Computed values

At the DFT-HSE06 level, CaPbI4 [Pmma] shows a calculated least direct gap of 2.44 eV.
According to DFT-r2SCAN, orthorhombic BiAsO₄ [Pmn2₁, orthorhombic] has a calculated least direct gap of 3.71 eV.
According to DFT-HSE06, trigonal Li₂ZnMo₂N₄ [P31m, trigonal] has a calculated least direct gap of 0.78 eV.
According to DFT-HSE06, tetragonal Ag₂ZnF₄ [I4/mmm, tetragonal] has a calculated least direct gap of 3.49 eV.
According to HSE06+D3, CuSbS2 [Pnma] has a calculated least direct gap of 1.88 eV, a calculated band gap with spin-orbit coupling of 1.69 eV, a density of 5.26 g/cm³ and an energy above competing phases of -39 meV/atom. Experiment gives it a smallest direct gap of 1.45 eV (powder, diffuse reflectance), a band gap of 1.5 eV (approximate) and a density of 4.95 g/cm³ (chalcostibite).
According to DFT-HSE06, monoclinic K₂Dy₃O(BO₃)₃ [Cm, monoclinic] (remark: 4f levels left out) has a calculated least direct gap of 5.18 eV.
At the DFT-HSE06 level, SrPdF4 [I4/mcm] shows a calculated least direct gap of 3.61 eV.
At the DFT-r2SCAN level, double perovskite Ca₂ScSbO₆ shows a calculated least direct gap of 4.80 eV.
According to DFT-HSE06, LiCdSb [F-43m] has a calculated least direct gap of 0.61 eV.
According to DFT-HSE06, orthorhombic PbMgF₄ [Cmc2₁, orthorhombic] has a calculated least direct gap of 6.49 eV.
According to optB86b-vdW, hexagonal K₃Sb [P6₃/mmc, hexagonal] has a calculated least direct gap of 0.46 eV. In the lab, it shows a band gap of 1.1 eV (hexagonal, Na3As type, n-type).
According to DFT-HSE06, trigonal CaZn₂P₂ [P3̄m1, trigonal] has a calculated least direct gap of 1.88 eV, a density of 4.01 g/cm³ and an energy above competing phases of -108 meV/atom.
According to DFT-r2SCAN, hexagonal Ca₄Ga₂As₂S₃ [P6₃/mmc, hexagonal] has a calculated least direct gap of 1.50 eV.
At the DFT-HSE06 level, rhombohedral LiYS₂ [R3̄m, rhombohedral] shows a calculated least direct gap of 4.01 eV, a density of 3.28 g/cm³ and an energy above competing phases of -37 meV/atom.
At the DFT-HSE06 level, KGeP [R3m] shows a calculated least direct gap of 1.83 eV.
According to DFT-HSE06, KTmS2 [R-3m] (remark: 4f levels left out) has a calculated least direct gap of 4.19 eV.
According to DFT-HSE06, K2AgIn3Se6 [C2/c] has a calculated least direct gap of 2.10 eV.
According to DFT-HSE06, rhombohedral ordered AlSb₀.₅As₀.₅ [R3m, rhombohedral] has a calculated least direct gap of 1.13 eV and a calculated band gap with spin-orbit coupling of 0.91 eV.
At the DFT-HSE06 level, stannite Cu₂ZnSiTe₄ shows a calculated least direct gap of 1.16 eV. Experimentally, it has a band gap of 1.47 eV (stannite, 300 K, direct).
At the DFT-HSE06 level, orthorhombic SbOBr [Pbcm, orthorhombic] shows a calculated least direct gap of 3.29 eV.
At the r2SCAN+U level, wolframite-type NiMoO₄ [P2/c, monoclinic] shows a calculated least direct gap of 2.55 eV. As measured, it has a band gap of 1.7 eV (polycrystal, 295 K, optical reflectance edge).
At the DFT-r2SCAN level, tetragonal Sr₂AlHO₃ [I4mm, tetragonal] shows a calculated least direct gap of 4.92 eV.
At the DFT-HSE06 level, PbSnS2 [Pmc21] shows a calculated least direct gap of 1.39 eV.
According to r2SCAN+rVV10, rhombohedral ordered SnTe₀.₅Se₀.₅ [R3m, rhombohedral] has a calculated least direct gap of 0.79 eV.
According to DFT-r2SCAN, tetragonal Pb₂Si₅O₁₂ [I4̄, tetragonal] has a calculated least direct gap of 3.48 eV.
At the DFT-HSE06 level, chalcopyrite AgGaS2 [I-42d] shows a calculated least direct gap of 2.25 eV. In experiments on it, the band gap is 2.7 eV (chalcopyrite, 298 K).
At the DFT-HSE06 level, orthorhombic Hg₂AlPSe₂ [Imm2, orthorhombic] shows a calculated least direct gap of 1.06 eV and a density of 6.61 g/cm³.
According to DFT-HSE06, monoclinic AlSi₃As [Cc, monoclinic] has a calculated least direct gap of 1.71 eV, a density of 2.86 g/cm³ and an energy above competing phases of 210 meV/atom.
At the DFT-HSE06 level, rhombohedral CrP₂H [R3̄m, rhombohedral] shows a calculated least direct gap of 0.88 eV.
At the r2SCAN+rVV10 level, tetragonal RbLiO [P4/nmm, tetragonal] shows a calculated least direct gap of 2.76 eV.
According to DFT-HSE06, trigonal Zn(IO₃)₂ [P3, trigonal] has a calculated least direct gap of 4.68 eV.
At the DFT-HSE06 level, cubic Cs₂TlAgF₆ [Fm3̄m, cubic] shows a calculated least direct gap of 2.39 eV.